Computed values

[r²SCAN+rVV10] TiPtS2Se2 [Pm], neutral Pt-on-Se antisite (next to 1 Pt and 2 Ti), 24-atom cell: computed widest gap near the Fermi level = 0.706 eV, computed gap between filled and empty levels = 0.706 eV
[HSE06] Cu5Ge2P13Si10 [Cm, No. 8], distant pair: computed widest gap near the Fermi level = 0.272 eV, computed gap between filled and empty levels = 0.272 eV
[HSE06] Al3As2Ga3P4 [P-4m2, No. 115], Ga-site Sn (next to 4 As), 1 in every 12 substituted: computed widest gap near the Fermi level = 1.817 eV, computed gap between filled and empty levels = 0.000 eV
[DD-r²SCANH] MnS [Cmc21, No. 36], S-site N, 1 in every 16 substituted: computed widest gap near the Fermi level = 0.682 eV, computed gap between filled and empty levels = 0.474 eV, net spin moment of the cell = 1 μB, largest spin moment on one atom = 4.004 μB
[OFR2] cubic BaO3Zr: computed widest gap near the Fermi level = 3.246 eV, computed gap between filled and empty levels = 3.246 eV; vs experiment: band gap = 5.0 eV (perovskite, powder, optical spectroscopy)
[HSE06] MgCd7S4Se4 [P1], neutral Mg interstitial, 32-atom cell: computed widest gap near the Fermi level = 1.200 eV, computed gap between filled and empty levels = 0.572 eV
[HSE06+D3] Br4ORbV [C2, No. 5], neutral interstitial O, supercell of 28 atoms (remark: doubtful: it relaxed to a cell whose proportions differ from the given one's by over 8%): computed widest gap near the Fermi level = 1.721 eV, computed gap between filled and empty levels = 1.721 eV
[DSH] ordered KTa0.5Nb0.5O3 [Imm2, No. 44], neutral missing O atom (site 1 of 3), supercell of 30 atoms (remark: doubtful: the moment doesn't fit the electron count, so bands are partly filled on this k-mesh): computed widest gap near the Fermi level = 3.292 eV, computed gap between filled and empty levels = 0.000 eV, net spin moment of the cell = 1.75 μB, largest spin moment on one atom = 0.182 μB; vs experiment: undoped KTa0.5Nb0.5O3 (alloy): band gap = 3.6 eV
[HSE06] GeO4Sr2 [Ama2, No. 40]: computed widest gap near the Fermi level = 4.974 eV, computed gap between filled and empty levels = 4.974 eV
[SOGGA11-X] CaSe4Y2 [P2/m, No. 10], neutral missing Se atom (5-fold site), supercell of 28 atoms (remark: doubtful: the result may have an error that comes from the set-up or the analysis): computed widest gap near the Fermi level = 2.129 eV
[GGA-PBEsol] AgBr2ClCs [I4/mmm, No. 139]: computed widest gap near the Fermi level = 1.645 eV, computed gap between filled and empty levels = 0.000 eV
[DD-r²SCANH] Cl5Cs2OTa [I4mm, No. 107]: computed widest gap near the Fermi level = 6.016 eV, computed gap between filled and empty levels = 6.016 eV